When KFeF3 (potassium iron fluoride) (space group Cmmm) is calculated with r2SCAN+U fit to orders, mean field, the mean-field Néel temperature by the fit to orders is 162 K.

We ran PBE linear response, Monte Carlo on FePd3 intermetallic (space group P6_3/mmc) (transition: Curie) and found that its Curie temperature by linear response is 534 K. Experiment gives FePd3 (Cu3Au type, Pm-3m) a Curie temperature of 529 K.

We ran r2SCAN+U on Li2Co2(SO4)3 (space group Fmm2) (element: Li) and found that its calculated band gap with all the Li removed is 1.01 eV.

We ran r2SCAN+rVV10 on TcSBr (space group I-4m2) and found that its formation energy is -0.55 eV per atom.

When anti-Th3P4-type Sm4Bi3 is calculated with DFT-r2SCAN (remark: 4f moments left out), the net magnetic moment is 0.38 μB per atom.

We ran r2SCAN+rVV10 on TlGaAlF7 (thallium gallium aluminum fluoride) (space group C2/m) and found that its density is 5.48 g/cm³, its energy above competing phases is 26 meV/atom and its cohesive energy is 4.67 eV/atom.

We ran r2SCAN+rVV10 on Ba3LaAs3 (barium lanthanum arsenide) (space group R3c) and found that its density is 5.57 g/cm³, its energy above competing phases is -21 meV/atom and its cohesive energy is 4.38 eV/atom.

We ran DFT-r2SCAN on Os2Te3Se (space group R-3) and found that its density is 10.95 g/cm³, its energy above competing phases is 78 meV/atom, its cohesive energy is 4.36 eV/atom and its states at Fermi level is 0.04 per eV per atom.

We ran r2SCAN+rVV10 on Y2CF2 (space group P-3m1) and found that its bulk modulus is 129 GPa.

When Na2CO3 (space group C2/m) is calculated with DFT-HSE06, the calculated band gap is 6.01 eV.

When vacancy-ordered double perovskite Rb2PtBr6 (gap: HSE06, wavelength: 589, thickness: 500) is calculated with r2SCAN+rVV10 with independent particles and HSE06's gap, at 589 nm, the refractive index at 589 nm, if that lies below the direct gap is 2.29 and the birefringence at 589 nm, if that lies below the direct gap is 0.000.

We ran DFT-PBE on RbUS2 (rubidium uranium sulfide) (space group R-3m) and found that its volume is 27.9 Å³ per atom.

When half-Heusler LiZnAs is calculated with HSEsol, the net magnetic moment is 0.00 μB per atom.

We ran DFT-r2SCAN on La2ScP2 (lanthanum scandium phosphide) (space group P4/nmm) and found that its formation energy is -1.42 eV per atom.

When BiBO3 (space group P21) is calculated with DFT-HSE06, the calculated band gap is 4.00 eV.

When AlCl3 (aluminum chloride) (space group C2/m) is calculated with r2SCAN+rVV10, the density is 2.51 g/cm³, the energy above competing phases is -531 meV/atom and the cohesive energy is 3.78 eV/atom. In experiments on it, the density is 2.44 g/cm³ (D015) and the cohesive energy is 1395.6 kJ/mol, or 3.6161 eV per atom (298 K, standard enthalpy of atomisation).

When MnFe3Al2 intermetallic (space group C2/m) is calculated with DFT-r2SCAN, the net magnetic moment is 1.69 μB per atom.

When K4BeAs2 (potassium beryllium arsenide) (space group R-3m) is calculated with G0W0@r2SCAN, before the exciton, the calculated band gap by G0W0, before the exciton is 2.21 eV.

We ran DFT-r2SCAN on BaGe2As2 (space group P42mc) and found that its volume is 26.9 Å³ per atom. As measured, it has a volume of 26.26 Å³/atom (diffraction).

We ran DFT-HSE06 on Nb2Br5Cl3 (space group Cc) and found that its calculated band gap is 1.39 eV.

We ran DFT-r2SCAN on ZrNi2Si2 (space group I4/mmm) and found that its volume is 13.6 Å³ per atom. In the lab, it shows a volume of 13.61 Å³/atom (diffraction).

We ran DFT-r2SCAN on BaZnGa intermetallic (space group P6_3/mmc) (spin polarisation off) and found that its volume is 28.7 Å³ per atom.

When NaSrCuC4 (space group R3m) is calculated with DFT-r2SCAN, the density is 2.60 g/cm³, the energy above competing phases is 272 meV/atom and the cohesive energy is 5.12 eV/atom.

We ran DFT-r2SCAN on K2Cu3F11 (potassium copper fluoride) (space group Immm) and found that its energy above competing phases is 7 meV/atom.